First-principles data

orthorhombic Zr₇Zn (space group Fmm2) / DFT (PBEsol) / intrinsic (phonon-limited) resistivity along the easy transport direction at 300 K: 132.61 μΩ-cm / electrical resistivity anisotropy ratio (max/min): 1.23 / phonon contribution to the electrical resistivity at 77 K (Ziman formula): 28.37 μΩ-cm / temperature coefficient of the phonon-limited resistivity at 300 K: 0.35 % per K / electron momentum relaxation time at 300 K (Drude model): 4.2 fs / ħω_p (PBEsol): 2.80 eV
trigonal ScTi₂N₃ (space group P3̄m1) / r2SCAN meta-GGA / density: 5.05 g cm⁻³ / decomposition energy (negative if stable): 0 meV/atom / E_coh per atom: 6.65 eV atom⁻¹ / electronic density of states at the Fermi level N(E_F): 0.32 per eV per atom
WOBr4 (space group I4) / r²SCAN+rVV10 / density: 5.49 g cm⁻³ / decomposition energy (negative if stable): -31 meV/atom / E_coh per atom: 3.86 eV atom⁻¹
monoclinic TlErP₂Se₆ (space group P2₁) / r²SCAN+rVV10 (remark: 4f moments left out) / magnetization M: 0.00 Bohr magnetons per atom
hexagonal LiCdIn (space group P6̄m2) / r2SCAN meta-GGA / width of the spectral range with hyperbolic behavior: 0.00 eV / chroma: 8 / color coordinate L*: 87 / CIE a*: 0.00 / yellowness (b*): -8 / lowest plasma energy ħω_p over all polarisations: 5.57 eV
orthorhombic K₂AgAs (space group Cmcm) / r²SCAN+rVV10 / lowest zone-centre optical mode frequency: 67 cm-1 / max. Gamma-point phonon frequency (incl. LO/TO splitting): 241 cm-1
InBr (space group Cmcm) / HSE06+D3 / volume: 30.7 Å³/atom; vs experimental value: volume = 32.67 Å³/atom (diffraction)
trigonal Rb₂AgRhI₆ (space group P3̄m1) / r²SCAN+rVV10 / min. optical phonon freq.: -1 cm-1 / max. Gamma-point phonon frequency (incl. LO/TO splitting): 198 cm-1